{"compound": "Hf₅Co₄Te₂", "space_group": "I4/mmm, No. 139", "method": "r2SCAN+rVV10", "remark": "the magnetic order is undecided", "magnetic moment [μ_B/atom]": 0.42}
{"compound": "Li₇Si₂B₃O₁₂", "space_group": "P-4, No. 81", "method": "DFT-r2SCAN", "mass density [g/cm³]": 2.73, "formation energy with respect to competing phases [meV atom⁻¹]": 41, "cohesive energy of the solid [eV atom⁻¹]": 5.65}
{"compound": "rynersonite (calcium metatantalate)", "method": "DFT-r2SCAN", "energy released on reacting with solid Si [eV per Si atom]": 0.68, "first-stage gravimetric Si uptake capacity [%]": 20.9}
{"compound": "Rb₂MoF₆", "space_group": "I4/mmm, No. 139", "method": "r2SCAN+U", "formation energy from the elements [eV atom⁻¹]": -2.97}
{"compound": "MoP₂O₇", "space_group": "C2, No. 5", "method": "r2SCAN+U", "mass density [g/cm³]": 3.71, "formation energy with respect to competing phases [meV atom⁻¹]": 20}
{"compound": "ReS2Br8", "space_group": "C2/m", "method": "r2SCAN+rVV10", "largest atomic magnetic moment [μB]": 1.52, "saturation magnetization [T]": 0.11}
{"compound": "GdPd₃", "space_group": "Pm-3m, No. 221", "method": "DFT-r2SCAN", "saturation magnetization [T]": 0.00, "modulus of the electron spin polarization P(EF) [%]": 0.0, "energetic preference for ferromagnetism over the lowest-lying alternative ordering [meV per magnetic atom]": -1, "experimental value": "saturation moment per atom = 1.75 μB (cubic AuCu3 type, 1.8 K, isothermal magnetisation)"}
{"compound": "mottramite (lead copper vanadate hydroxide)", "method": "DFT-r2SCAN", "mass density [g/cm³]": 6.23, "formation energy with respect to competing phases [meV atom⁻¹]": -19, "cohesive energy of the solid [eV atom⁻¹]": 4.81, "experimental value": "density = 5.9 g/cm³ (mottramite)"}
{"compound": "CoBC₄N₄", "space_group": "C2/c, No. 15", "method": "DFT-r2SCAN", "V/N [Å³ per atom]": 12.9}
{"compound": "TiAuSn", "space_group": "F-43m, No. 216", "method": "DFT-r2SCAN", "mass density [g/cm³]": 9.45, "formation energy with respect to competing phases [meV atom⁻¹]": 97, "cohesive energy of the solid [eV atom⁻¹]": 4.06, "density of states at the Fermi level [per eV per atom]": 1.46}
{"compound": "SrZnB₄", "space_group": "Cmmm, No. 65", "method": "r2SCAN+rVV10", "B0 [GPa]": 136}
{"compound": "Li₆AcSb₃", "space_group": "R-3m, No. 166", "method": "r2SCAN+D4", "computed energy band gap [eV]": 0.56}
{"compound": "TiVO4", "space_group": "I41md", "method": "r2SCAN+U fit to orders", "θCW (fit to energies of magnetic configurations) [K]": 38}
{"compound": "Pd2PtCu", "space_group": "P4/nmm", "method": "DFT-r2SCAN", "V/N [Å³ per atom]": 14.3}
{"compound": "ScMnGa5", "space_group": "P4/mmm", "method": "DFT-r2SCAN", "V/N [Å³ per atom]": 16.8}
{"compound": "CdCl2-type nickel dichloride", "method": "DFT-r2SCAN", "largest atomic magnetic moment [μB]": 1.59, "saturation magnetization [T]": 0.00, "energetic preference for ferromagnetism over the lowest-lying alternative ordering [meV per magnetic atom]": -1, "experimental value": "ordered moment = 2.11 μB (for Ni)"}
{"compound": "Hf₂SnO₆", "space_group": "Pbcn, No. 60", "method": "r2SCANh", "computed minimum direct band gap [eV]": 5.55}
{"compound": "LuYO₂I₂", "space_group": "P4mm, No. 99", "method": "r2SCAN+rVV10", "formation energy from the elements [eV atom⁻¹]": -3.00}
{"compound": "beryllium telluride", "space_group": "Pnma, No. 62", "method": "DFT-r2SCAN", "formation energy from the elements [eV atom⁻¹]": -0.31}
{"compound": "KZnGaAs₂", "space_group": "P3m1, No. 156", "method": "DFT-r2SCAN", "mass density [g/cm³]": 4.47, "cohesive energy of the solid [eV atom⁻¹]": 2.70, "density of states at the Fermi level [per eV per atom]": 0.01}
{"compound": "LiH6AsO6", "space_group": "Pc", "method": "r2SCAN+rVV10", "V/N [Å³ per atom]": 7.0}
{"compound": "NaSnVO₄", "space_group": "Imma, No. 74", "method": "DFT-r2SCAN", "mass density [g/cm³]": 4.88, "formation energy with respect to competing phases [meV atom⁻¹]": 72, "cohesive energy of the solid [eV atom⁻¹]": 5.04}
{"compound": "KSc(SO₄)₂", "space_group": "P-3m1, No. 164", "method": "PBE0", "magnetic moment [μ_B/atom]": 0.00}
{"compound": "MnTiO2F4", "space_group": "P1", "method": "r2SCAN+U", "B0 [GPa]": 47}